Computed values

O₈Sr₃V₂ (#12) was studied in r2SCAN, where its V/N equals 14.1 Å³/atom. In experiments on O8Sr3V2 (R-3m), the volume is 14.10 Å³/atom (diffraction).
Within LDA (VWN), MnP-type GeNi ((001) biaxial strain, ε = +2%) is found to have a density of electronic states g(E) within roughly 0.2 eV on either side of the Fermi level of 0.287 states/eV per atom.
Ag2CuIn3 (P3m1) was studied in PET-MAD-S 1.6 (machine-learned potential), where its V/N equals 20.0 Å³/atom.
BaMn₂PSb (#107) (keeping the BaMn₂PAs lattice) was studied in HSE06, where its density of electronic states g(E) within roughly 0.2 eV on either side of the Fermi level equals 0.317 states/eV per atom, its spin polarisation in the vicinity of the Fermi level equals -23.92 % and its highest spin moment of any atom equals 2.572 μB.
Pt₃S₂Se₂Te₂ (#156) was studied in rev-vdW-DF2, where its ΔH_f equals -0.35 eV per atom.
Ge₅SiTaTi₂ (#5) was studied in HSE06, where its ΔH_f equals -0.42 eV per atom.
Within GFN1-xTB (tight binding), C₃Ge₃Si₄ (#8) (at a pressure of 8 GPa) (remark: doubtful: it relaxed to a cell whose proportions differ from the given one's by over 8%) is found to have a V/N of 14.6 Å³/atom.
Within PBEsol, B₃NbTa (#38) (under uniaxial strain of +1% in the [010] direction) is found to have a density of electronic states g(E) within roughly 0.2 eV on either side of the Fermi level of 0.262 states/eV per atom, an E_strained − E_unstrained of 1.106 meV per atom and a uniaxial stress σ (positive in tension) of 4.078 GPa.
Within vdW-DF, Ba2Au4Sn2SeS5Te2 (P1) (remark: doubtful) is found to have an average electron effective mass of 0.59 m_0.
Within PBEsol, Co₆NiSi₂Sn₂ (#156) is found to have a density of electronic states g(E) within roughly 0.4 eV on either side of the Fermi level of 1.012 states/eV per atom, a spin polarisation in the vicinity of the Fermi level of -21.18 % and a highest spin moment of any atom of 0.954 μB.
Within r2SCAN, O₄SnSr₂ (#138) (under uniaxial strain of +0.5% in the [001] direction) is found to have a median energy of optical excitations of 9.393 eV, an E_strained − E_unstrained of 0.166 meV per atom and a uniaxial stress σ (positive in tension) of 0.821 GPa.
Within HSE06@PBE, ordered Sn₀.₂₅Ge₀.₅Si₀.₂₅O₂ (#65) (under uniaxial strain of -0.8% in the [010] direction) is found to have a theoretical lowest direct bandgap of 3.807 eV.
Cs2RuCl5Br (I4mm) (-0.75% uniaxial strain along [100]) was studied in PBEsol, where its magnetization M equals 0.22 μ_B/atom.
Within BLYP, CoPd₅ (#189) (uud spin arrangement) is found to have a density of electronic states g(E) within roughly 0.4 eV on either side of the Fermi level of 1.652 states/eV per atom, a spin polarisation in the vicinity of the Fermi level of -17.49 %, a highest spin moment of any atom of 2.259 μB and an energy relative to the state initialized with parallel spins of 67.16 meV per Co atom.
Within LDA+SOC, Mo₃NbSe₇Te (#156) is found to have a density of electronic states g(E) within roughly 0.4 eV on either side of the Fermi level of 0.274 states/eV per atom.
Within PBEsol, Ag₂S₃Si (#9) (keeping the Ag₂GeS₃ lattice) (remark: doubtful) is found to have a harmonic mean of the directional hole effective masses of 0.703 m_0.
Within r2SCAN+SOC, ordered Ge₀.₂Sn₀.₈S₀.₄Te₀.₆ (#139) (remark: doubtful: it includes the strain energy of another functional's geometry) is found to have a ΔH_f of -0.18 eV per atom.
InLaNi (#189) was studied in vdW-DF2, where its density of electronic states g(E) within roughly 0.2 eV on either side of the Fermi level equals 0.879 states/eV per atom.
Within r2SCAN, Au₄Mg₄Pt (#139) is found to have a volumetric mass density of 11.68 g/cc, an average nearest-neighbor distance of 2.797 angstrom, a unit cell dimension a of 8.999 angstrom, a unit-cell parameter c of 3.793 angstrom and a ⟨d⟩ from the Mg site to its 12 NNs of 2.884 angstrom.
Al₂S₂SeTeZn (#1) (keeping the ZnGa₂S₂TeSe lattice) was studied in r2SCAN, where its harmonic mean of the directional hole effective masses equals 0.992 m_0 and its median energy of optical excitations equals 6.157 eV.
Within r2SCAN+rVV10, RhSbTa₅V (#25) is found to have a theoretical band gap of 0.00 eV.
Within PBEsol, CuGaMg₄ (#97) ((110) biaxial strain, ε = +0.8%) (remark: doubtful) is found to have an E_strained − E_unstrained of 0.608 meV per atom.
Within GAM, As₄CsN₃O₆ (#191) is found to have a theoretical band gap of 2.32 eV.
Within vdW-DF-cx, Ca₂LuP₃Pt₇ (#119) (remark: doubtful: it includes the strain energy of another functional's geometry) is found to have a ΔH_f of -1.06 eV per atom.